Calculated properties

## ordered Ge0.75Si0.25O2 (space group P2/m)
DFT-PBEsol results
cell volume per atom: 9 Å^3/atom

## ordered NbS0.5Se0.5Te (space group P3m1)
PBE+D3(BJ) results
cell volume per atom: 23 Å^3/atom

## Pb6S3SeTe2 (space group C2/m), -1.6% uniaxial strain parallel to [100]
PET-OMAD-S (machine-learned potential) results
cell volume per atom: 29 Å^3/atom

## Sn2PbSSe2 (space group P3m1)
vdW-DF-cx results
cell volume per atom: 27 Å^3/atom

## protactinium oxytribromide (space group C2/m)
rVV10 results
cell volume per atom: 29 Å^3/atom
expt.: volume = 27.98 Å³/atom (diffraction)

## Zn3TeO6 (space group R3), -3.6% biaxial strain in the (0001) plane
SevenNet-l3i5 (machine-learned potential) results
cell volume per atom: 11 Å^3/atom
expt.: unstrained Zn3TeO6 (C2/c): volume = 11.32 Å³/atom (293 K, diffraction)

## wurtzite indium antimonide
DFT (LDA) results
cell volume per atom: 34 Å^3/atom
expt.: InSb (F-43m): volume = 33.85 Å³/atom (diffraction)

## B20 cobalt monosilicide, -3% uniaxial strain parallel to [110]
DFT-PBEsol results
cell volume per atom: 10 Å^3/atom

## η2-CuAl (space group C2/m), P-1 before relaxation
DFT-PBEsol results
cell volume per atom: 14 Å^3/atom
expt.: volume = 14.03 Å³/atom (diffraction)

## Hf2CaPbO6 (space group P4/mmm)
DFT-PBE results
cell volume per atom: 14 Å^3/atom

## LaLuO3 (space group P-3m1)
DFT-PBEsol results
cell volume per atom: 14 Å^3/atom

## rock-salt aluminum antimonide
DFT-r2SCAN results
cell volume per atom: 23 Å^3/atom
expt.: AlSb (F-43m): volume = 28.86 Å³/atom (diffraction)

## HfVCN (space group R3m), -1% uniaxial strain parallel to [1-100]
PET-OMat-S (machine-learned potential) results
cell volume per atom: 11 Å^3/atom

## cubic sodium tantalate
DFT-PBE results
cell volume per atom: 13 Å^3/atom
expt.: volume = 12.15 Å³/atom (diffraction)

## Cd2K5As3 (space group I4/mmm)
DFT-r2SCAN results
cell volume per atom: 30 Å^3/atom

## Li2ZrMoO6 (space group R3), at 2.5 GPa
DFT-PBE results
cell volume per atom: 11 Å^3/atom

## ordered Ga0.75Al0.25As0.75Sb0.25 (space group P3m1), -1.2% (10-10) biaxial strain
DFT-PBEsol results
cell volume per atom: 24 Å^3/atom

## Li2TaNbO6 (space group R-3), +4.5% biaxial strain in the (0001) plane
SevenNet-l3i5 (machine-learned potential) results
cell volume per atom: 12 Å^3/atom

## aluminum
DFT-PBE results
cell volume per atom: 16 Å^3/atom
expt.: volume = 16.60 Å³/atom (diffraction)

## ordered Zr0.25Ti0.75N (space group Pm-3m)
revPBE results
cell volume per atom: 10 Å^3/atom

## ordered Si0.5Sn0.5 (space group F-43m)
DFT-r2SCAN results
cell volume per atom: 27 Å^3/atom

## BaPbSn2O6 (space group Amm2)
DFT-PBE results
cell volume per atom: 15 Å^3/atom

## ordered W0.5Mo0.5Si2 (space group C2/m)
PET-OMat-S (machine-learned potential) results
cell volume per atom: 14 Å^3/atom

## InGa2B3N6 (space group P3m1), at 1.5 GPa
PET-MAD-S 1.6 (machine-learned potential) results
cell volume per atom: 9 Å^3/atom